First-principles data

* ReAl (space group P4/nmm): DFT-PBE net magnetization 0.00 μB/atom
* SmNi₂Sn₂ (space group P4/nmm): DFT-r2SCAN average volume per atom 19.5 Å³/atom
* ⅔ CN + ⅓ Br on the Si face of 3C-SiC(111) at −2.3% strain: DFT-PBEsol (remark: counted from the hydrogen-terminated face) surface stress change Δτ -4.75 N/m
* Ba2InN (space group Cmcm), (001) surface: r²SCAN+rVV10 work function 2.42 eV
* ZnGa8As9 (space group I-4m2), (211) surface: DFT-r2SCAN surface energy 0.80 J/m^2
* ZrIr2Si2 (space group I4/mmm): DFT-PBEsol ρ 11.54 g/cm3, electronic density of states at the Fermi level N(EF) 0.33 per eV per atom
* YPd₂Cu₂Ag (space group Imm2), (011) surface: DFT-r2SCAN surface energy 1.44 J/m^2
* ZrGeSb (space group Pnma): DFT-PBEsol net magnetization 0.00 μB/atom
* Heusler Pd₂MnIn, (111) surface: RPBE DFT-RPBE adsorption energy E_ads of O 0.54 eV, DFT-RPBE CO adsorption energy -0.91 eV, difference in adsorption energy (O minus CO) calculated with the RPBE functional 1.46 eV
* NaSrErF₆ (space group P3), element: Na, temperature: 600, vacancies: 2: PET-OMat corrected by r²SCAN, by classical dynamics log₁₀ of the 600 K Na ionic conductivity σ (Na vacancy fraction 2%, may be an upper limit) -0.79 log₁₀ of S/cm
* Ti(SO₃)(SO₄) (space group P3): DFT-r2SCAN computed direct band gap 2.78 eV
* Na4MgHgF8 (space group Immm): r²SCAN+rVV10 heat of formation -2.83 eV atom⁻¹
* Ca(N₃)₂ (calcium azide) (space group Fddd): DFT-r2SCAN heat of formation -0.20 eV atom⁻¹; vs lab value: formation enthalpy 3.5 kcal/mol (298 K)
* Sr₂Ir (space group Fm-3m), (331) surface: DFT-PBE work function 2.61 eV
* alpha-Zr₂N₂S: DFT-HSE06 computed direct band gap 2.62 eV
* BaSeS (space group P-1), (11-2) surface: r²SCAN+rVV10 valence band maximum below the vacuum level 4.95 eV
* CeCoC₂ (space group Amm2): DFT-r2SCAN average volume per atom 12.7 Å³/atom
* Th₂Ni₂I (space group P-6m2): r²SCAN+rVV10 ρ 9.36 g/cm3, signed distance to the hull of all other phases (positive above) 27 meV atom⁻¹, crystal binding energy relative to isolated atoms 5.45 eV atom⁻¹, electronic density of states at the Fermi level N(EF) 0.62 per eV per atom
* Rh₆AgGe₃Sb (space group P-6m2): DFT-PBE ρ 10.02 g/cm3, signed distance to the hull of all other phases (positive above) 41 meV atom⁻¹, crystal binding energy relative to isolated atoms 5.00 eV atom⁻¹, electronic density of states at the Fermi level N(EF) 0.39 per eV per atom
* ReO₃Br (space group Pmn2₁): r²SCAN+rVV10 ρ 5.21 g/cm3, signed distance to the hull of all other phases (positive above) 136 meV atom⁻¹, crystal binding energy relative to isolated atoms 4.89 eV atom⁻¹
* GaAlSeS₂ (space group R-3m): G₀W₀@r²SCAN computed G0W0 band gap 2.98 eV
* LaGeSi (space group I4₁md): DFT-PBEsol net magnetization 0.00 μB/atom
* Y₂CuO₂I₃ (space group P2₁/m), (001) surface, alt. termination: r²SCAN+rVV10 surface energy 0.42 J/m^2
* ThNiBC (space group P4/nmm): DFT-r2SCAN ρ 9.85 g/cm3, signed distance to the hull of all other phases (positive above) -47 meV atom⁻¹, crystal binding energy relative to isolated atoms 6.67 eV atom⁻¹, electronic density of states at the Fermi level N(EF) 0.39 per eV per atom
* Ba₂ThZrO₆ (space group Fm-3m): DFT-r2SCAN average volume per atom 16.9 Å³/atom
* TiNF (space group R-3m): r²SCAN+D4 computed direct band gap 2.22 eV
* Sc2RuTl (space group P4/mmm): r²SCAN+rVV10 average volume per atom 19.4 Å³/atom
* ScAlCO (space group P63mc), (10-10) surface: r²SCAN+rVV10 ionization energy calculated with the slab's functional 4.17 eV, electron affinity calculated with the slab's functional 2.68 eV
* 10^19.33 cm⁻³ Zn-doped GaSb from growth at 700 °C and anion share 1: r²SCAN base-10 logarithm of the hole concentration per cm³ 19.33, log10 of the number of compensating elementary charges per cm³ 15.19, dopant chemical potential relative to saturation -0.855 eV
* Na₂PdCl₄ (sodium tetrachloropalladate) (space group P2₁/c): r²SCAN+rVV10 average volume per atom 22.4 Å³/atom; vs lab value: Na2PdCl4 (P4/ncc): volume 24.56 Å³/atom (diffraction)
* BeSiP₂ (space group I-42d): r²SCAN+rVV10 net magnetization 0.00 μB/atom
* CaLaAgSi2 (space group Cmcm), (010) surface: DFT-r2SCAN surface energy 0.55 J/m^2